At the DFT-r2SCAN level, the (11-20) surface of rhombohedral ordered Cd0.2Zn0.8Se (R3m, #160) (6.2-Å-thick slab) shows a calculated band gap of 2.2 eV. As measured, Cd0.2Zn0.8Se (alloy, zincblende, F-43m) has a band gap of 2.37 eV (film, 300 K, spectroscopic ellipsometry).